We ran SevenNet-0 (machine-learned potential) on Li2PbO2 (C2/c, #15) (remark: without LO-TO splitting) and found that its highest-frequency Γ mode without LO–TO splitting is 711 cm^-1. When SrCaTi2O6 (I-42m, #121) (-3.6% isotropic strain within the (001) plane) is calculated with r2SCAN+D3(BJ)-ATM (remark: without LO-TO splitting), the highest-frequency Γ mode without LO–TO splitting is 882 cm^-1. When Ga2CS (R3m) is calculated with vdW-DF2 (remark: without LO-TO splitting), the highest-frequency Γ mode without LO–TO splitting is 542 cm^-1. When beta-tin Si (I41/amd, #141) is calculated with GGA-PBE (remark: without LO-TO splitting), the highest-frequency Γ mode without LO–TO splitting is 319 cm^-1. Experiment gives Si (Fd-3m) a highest zone-centre phonon of 521 cm⁻¹ (at room temperature, by Raman spectroscopy). When zinc-blende GaAs (F-43m) (-2.4% biaxial strain in the (001) plane, other dimensions held) is calculated with PW91 (remark: without LO-TO splitting), the highest-frequency Γ mode without LO–TO splitting is 273 cm^-1. Experimentally, unstrained GaAs (F-43m) has a highest zone-centre phonon of 268.2 cm⁻¹ (far-infrared ellipsometry). We ran GFN1-xTB (tight binding) on tetragonal PtS (under biaxial strain of +1.5% in the (100) plane, other dimensions fixed) (remark: without LO-TO splitting) and found that its highest-frequency Γ mode without LO–TO splitting is 352 cm^-1. We ran GGA-PBE on CrNbO4 (Cmmm, #65) (remark: without LO-TO splitting) and found that its highest-frequency Γ mode without LO–TO splitting is 702 cm^-1. We ran r²SCAN on perovskite KMgF3 (Pm-3m, #221) (remark: without LO-TO splitting) and found that its highest-frequency Γ mode without LO–TO splitting is 475 cm^-1. Experiment gives it a highest zone-centre phonon of 457 cm⁻¹ (at room temperature, by far-infrared reflectivity, on a single crystal). When HfSnGe2O8 (I-4) is calculated with SevenNet-l3i5 (machine-learned potential) (remark: without LO-TO splitting), the highest-frequency Γ mode without LO–TO splitting is 756 cm^-1. When InAlN2 (P3m1, #156) is calculated with GGA-PBEsol (remark: without LO-TO splitting), the highest-frequency Γ mode without LO–TO splitting is 705 cm^-1. We ran GGA-PBEsol on SiGe (R-3m, #166) (uniaxially strained by +1% along [11-20]) (remark: without LO-TO splitting) and found that its highest-frequency Γ mode without LO–TO splitting is 466 cm^-1. Experiment gives Si0.5Ge0.5 (diamond-type random alloy, Fd-3m) a highest zone-centre phonon of 490 cm⁻¹ (film, 300 K, Raman scattering). When hcp Cu (P63/mmc, #194) (pressure: 6 GPa) is calculated with PET-OMAD-S (machine-learned potential) (remark: without LO-TO splitting), the highest-frequency Γ mode without LO–TO splitting is 278 cm^-1. We ran optB88-vdW on Sn3SSe5 (P3m1) (remark: without LO-TO splitting) and found that its highest-frequency Γ mode without LO–TO splitting is 285 cm^-1. We ran PET-OMat-S (machine-learned potential) on HgTe (F-43m) (at 4 GPa) (remark: without LO-TO splitting) and found that its highest-frequency Γ mode without LO–TO splitting is 122 cm^-1. When HgTe (zinc blende, F-43m) is measured, the highest zone-centre phonon is 116 cm⁻¹ (film, 1.5 K, resonant Raman scattering). When La2MoFeSi2 (P-4m2, #115) is calculated with SevenNet-0 (machine-learned potential) (remark: without LO-TO splitting), the highest-frequency Γ mode without LO–TO splitting is 366 cm^-1. We ran MACE-MPA-0 (machine-learned potential) on IrHf2TaO8 (Cmm2, #35) (remark: without LO-TO splitting) and found that its highest-frequency Γ mode without LO–TO splitting is 733 cm^-1.